Crystal & Symmetry & Case & Theory & Remark & Energy of formation [eV/atom] & lab value \\
\hline
Nb2TiC3 & Immm & - & DFT-LDA & - & -0.8 & - \\
B2 ScPt & Pm-3m & - & GGA-PBE & - & -1.2 & formation enthalpy -209.6 kJ/mol \\
Sc3TiN4 & Pm-3m & - & PET-OMAD-S (machine-learned potential) & - & -2.1 & - \\
LiGaAs & P63/mmc & - & GGA-PBEsol & - & -0.3 & - \\
Mg4Tl3Ag & Im-3m & - & PET-OMAD-S (machine-learned potential) & - & -0.1 & - \\
CaIrSi3 & I4mm & - & PET-MAD-S 1.6 (machine-learned potential) & - & -0.7 & - \\
B1 lead sulfide & - & initially in the B1 phase & DFT-LDA & - & -0.6 & formation enthalpy -100.4 kJ/mol (298 K) \\
Ta3HfC4 & I4/mmm & - & PET-OMAD-S (machine-learned potential) & - & -0.8 & - \\
B1 niobium carbide & - & - & GGA-PBEsol & - & -0.6 & formation enthalpy -134.9 kJ/mol, or -0.6991 eV/atom (298 K) \\
vanadium arsenide & P63/mmc & - & SevenNet-0 (machine-learned potential) & - & -0.5 & - \\
CaGaN & P4/nmm & - & DFT-LDA & doubtful: it includes the strain energy of another functional's geometry & -1.0 & - \\
NbHfCN & P4/mmm & - & PET-OMat-S (machine-learned potential) & - & -1.1 & - \\
InBP2 & P3m1 & - & GGA-PBEsol & - & 0.2 & - \\
IrCuAl2 & P4/mmm & - & DFT-LDA & - & -0.6 & - \\
InBNP & R3m & - & PET-OMAD-S (machine-learned potential) & - & -0.2 & - \\
zinc-blende boron phosphide & - & - & GGA-PBEsol & - & -0.4 & formation enthalpy -27.6 kcal/mol (cubic, 298 K) \\
osmium diphosphide & Immm & - & PET-OMAD-S (machine-learned potential) & doubtful & -0.2 & OsP2 (Pnnm): formation enthalpy -31.5 kcal/mol, or -0.455 eV/atom (298 K) \\
Na3LiH4 & Pm-3m & - & GGA-PBE & - & -0.2 & - \\
delta′-NbN & P63/mmc & - & SevenNet-l3i5 (machine-learned potential) & - & -1.1 & NbN (phase not stated): formation enthalpy -236.4 kJ/mol, or -1.225 eV/atom (298.15 K) \\
ScCuS2 & P3m1 & - & PET-MAD-S 1.6 (machine-learned potential) & - & -1.5 & - \\
GaAl2P2As & P3m1 & - & PET-MAD-S 1.6 (machine-learned potential) & - & -0.6 & - \\
NiPtCu2 & I4/mmm & - & GGA-PBE & - & -0.1 & - \\
Hf4CN2 & I4/mmm & - & r²SCAN & - & -1.4 & - \\
HfV2N3 & P-3m1 & - & GGA-PBEsol & - & -1.3 & - \\
Hf2ZrC2N & I4mm & - & PET-OMAD-S (machine-learned potential) & - & -1.4 & - \\
ZrNbC & R3m & - & GGA-PBEsol & - & -0.6 & - \\
Si2CSn & Fmm2 & - & PET-OMat-S (machine-learned potential) & - & 0.4 & - \\
YC6 & Pm-3m & - & GGA-PBE & - & 2.0 & - \\
CaBr2 & Fm-3m & - & PBE+D3 & - & -2.3 & CaBr2 (Pnnm): formation enthalpy -161.3 kcal/mol \\
RuCu & P-6m2 & - & r²SCAN & - & 0.3 & - \\
CaSTe4 & Cmcm & - & GGA-PBEsol & - & -0.3 & - \\
δ-Al3Ni2 & P-3m1 & - & GGA-PBEsol & - & -0.6 & formation enthalpy -282.4 kJ/mol (hexagonal, 298 K) \\